DFT results

crystal, space group, method, modulus of rigidity (G) [GPa], E [GPa], measured
rhombohedral ZnAlSbTe, "R3m, No. 160", r2SCAN+rVV10, 29, 73, -
Ag4CdSn, Amm2, r2SCAN meta-GGA, 26, 70, -
AlB2-type BaGa2, -, r2SCAN meta-GGA, 29, 69, -
monoclinic Cu13Mg6Co3RhSb3O26, "C2, No. 5", r2SCAN+U, 59, 156, -
triclinic FeVO4, P-1, r2SCAN+U, 43, 113, -
rhombohedral ScNbN2, "R-3m, No. 166", DFT (PBEsol), 167, 417, -
monoclinic ScZr2C3, "C2/m, No. 12", r2SCAN meta-GGA, 67, 174, -
tetragonal ScSbSe, "P4/nmm, No. 129", r2SCAN meta-GGA, 40, 98, -
rhombohedral KGaAl6, "R-3m, No. 166", r2SCAN meta-GGA, 23, 60, -
tetragonal TaCu3, "P4/mmm, No. 123", DFT (PBEsol), 53, 143, -
cubic V6CoAl, "Pm-3, No. 200", r2SCAN meta-GGA, 92, 240, -
triclinic MgPd3O7, "P-1, No. 2", r2SCAN meta-GGA, 77, 202, -
Ba6NiIn2, P21/c, r2SCAN meta-GGA, 6, 15, -
cubic Fe8Co7Cu, "Pm-3m, No. 221", r2SCAN meta-GGA, 105, 268, -
L12 Ni3Pd, "Pm-3m, No. 221", r2SCAN meta-GGA, 80, 211, -
LiNbB4, Immm, DFT (PBEsol), 185, 432, -
Ba6IrAu, C2, r2SCAN meta-GGA, 6, 14, -
ErMn4Fe2Sn6, Cmm2, r2SCAN meta-GGA, 58, 139, -
tetragonal Zn5Ni2O9, "I41/acd, No. 142", r2SCAN+U, 72, 189, -
cuprite cuprous oxide, -, r2SCAN+rVV10, 6, 18, "shear modulus = 10.35 GPa (cuprite), Young's modulus = 30.1 GPa"
orthorhombic LaSc2Te4, "Cmcm, No. 63", r2SCAN+rVV10, 27, 69, -
orthorhombic BaZrTe3, "Pnma, No. 62", r2SCAN+rVV10, 21, 54, -
hexagonal cobalt monogermanide, "P-62m, No. 189", DFT (PBEsol), 99, 251, -
monoclinic GeAsTe3, "P21/m, No. 11", r2SCAN+rVV10, 16, 41, -
rhombohedral Ag3Cd5Ga9Te20, "R3, No. 146", r2SCAN+rVV10, 13, 33, -
trigonal LiYMgF6, "P312, No. 149", r2SCAN meta-GGA, 42, 107, -
CuBe2CoO4, R3m, r2SCAN+U, 102, 264, -
Rh7As5Se11, R3, r2SCAN meta-GGA, 76, 187, -
Bi2GeTeO8, P-1, r2SCAN+rVV10, 76, 190, -
Li2CuSb, P63/mmc, r2SCAN meta-GGA, 32, 78, -
Sc2Ti3O9, Cc, r2SCAN meta-GGA, 84, 221, -
pyrochlore bismuth ruthenate, -, r2SCAN meta-GGA, 87, 226, -